Simulation summary

Q: What does DFT-LDA give for Na2BaSnCl6 (R3, no. 146) (cell parameters taken from Na2SrSnCl6)?
A: The calculated electronic band gap is 3.51 eV.

Q: What does PBEsol+DMFT give for C11b Ti2Pd (ε_biax = -4.5% in the (100) plane)?
A: The largest screened d-shell local moment in the paramagnetic phase is 0.122 Bohr magnetons, the largest equal-time local magnetic moment of any d shell is 1.667 Bohr magnetons and the quasiparticle mass enhancement is 1.171.

Q: What does DFT (PBEsol) give for Cu2Sb-type manganese aluminum germanide (P4/nmm, no. 129) (P = 5 GPa)?
A: The near-Fermi-level density of states (DOS, window half-width ≈ 0.2 eV) is 0.546 states/eV per atom, the spin polarization around the Fermi energy is -50.40 % and the maximum site-projected spin moment is 1.762 Bohr magnetons.
In the lab, MnAlGe (P4/nmm) at ambient pressure shows an ordered moment of 1.4 μB (powder, for Mn, neutron diffraction).

Task: estimate the hybrid DFT (HSE06) result for In2BC2 (I4/mmm, no. 139).
Answer: enthalpy of formation 0.82 eV atom⁻¹

Task: estimate the HSE06+D3 result for CaClI (C2/m, no. 12) (under uniaxial strain of +3% in the [001] direction).
Answer: calculated minimum direct band gap 5.346 eV, energy relative to the unstrained structure 2.839 meV per atom and tension-positive uniaxial stress 0.895 GPa

Task: estimate the GLLB-SC result for wurtzite zinc monosulfide (P63mc, no. 186) (+0.75% [0001]/[1-100] shear strain).
Answer: calculated electronic band gap 3.72 eV
In the lab, unstrained ZnS (2H, P63mc) shows a band gap of 3.91 eV (2 K, gap at Gamma).

Q: What does DFT (PBEsol) give for Na2MnSnBr6 (R3, no. 146)?
A: The magnetic moment per atom is 0.50 μB/atom.

Q: What does DFT (r2SCAN) give for Zr6WPt (I4/mmm) (-0.8% uniaxial strain along [110])?
A: The a is 4.696 angstrom, the c lattice constant is 15.01 angstrom, the density is 9.294 g cm⁻³, the average nearest-neighbor distance is 2.925 angstrom, the minimum first-shell distance around Zr is 2.875 angstrom and the first-shell Zr bond distance (max.) is 3.861 angstrom.